Simulation summary

## Na2YScSe4 [P2/m]
DFT (LDA) results
formation energy from the elements: -1.68 eV per atom

## BaSrRh4Ge2As2 [Amm2]
DFT-r2SCAN results
formation energy from the elements: -0.87 eV per atom

## hexagonal NbWIr6 [P-6m2]
DFT (LDA) results
formation energy from the elements: -0.52 eV per atom

## hexagonal YTiPt4Al2 [P-6m2]
DFT (LDA) results
remark: doubtful: it includes the strain energy of another functional's geometry
formation energy from the elements: -1.06 eV per atom

## B1 NaBr
PET-OMAD-S (machine-learned potential) results
formation energy from the elements: -1.66 eV per atom
measured: formation enthalpy -361 kJ/mol (compiled standard enthalpy)

## monoclinic Zr3Ir6FeCo2 [C2/m]
DFT-HSE06 results
remark: not the ground state; doubtful: the cell isn't fully relaxed
formation energy from the elements: -0.73 eV per atom

## HgZn3SeTe3 [Amm2]
PET-MAD-S 1.6 (machine-learned potential) results
formation energy from the elements: -0.51 eV per atom

## monoclinic VWGe4 [C2/m]
PET-OMAD-S (machine-learned potential) results
formation energy from the elements: -0.13 eV per atom

## monoclinic TiTaCu2 [P2/m]
DFT-PBEsol results
formation energy from the elements: 0.18 eV per atom

## hexagonal BN, P63/mmc starting geometry
rev-vdW-DF2 results
formation energy from the elements: -1.35 eV per atom
measured: formation enthalpy -60.7 kcal/mol (hexagonal, 298 K, combustion calorimetry)

## Fr3Cs2HBr4 [C2/m]
DFT-r2SCAN results
formation energy from the elements: -1.69 eV per atom

## Ba2Mg3CdSb4 [C222]
DFT-HSE06 results
formation energy from the elements: -0.83 eV per atom

## cubic Nb3VFe4Sb4 [P-43m]
r2SCAN+rVV10 results
remark: doubtful: it includes the strain energy of another functional's geometry
formation energy from the elements: -0.21 eV per atom

## Sc3CuZn3Si2 [P-62m]
BEEF-vdW results
formation energy from the elements: -0.55 eV per atom

## trigonal Na6OTe2 [P-3m1]
SevenNet-l3i5+D3(BJ) (machine-learned potential) results
formation energy from the elements: -1.10 eV per atom

## Hf2NiAl [Pmm2]
PET-OMat-S (machine-learned potential) results
formation energy from the elements: -0.29 eV per atom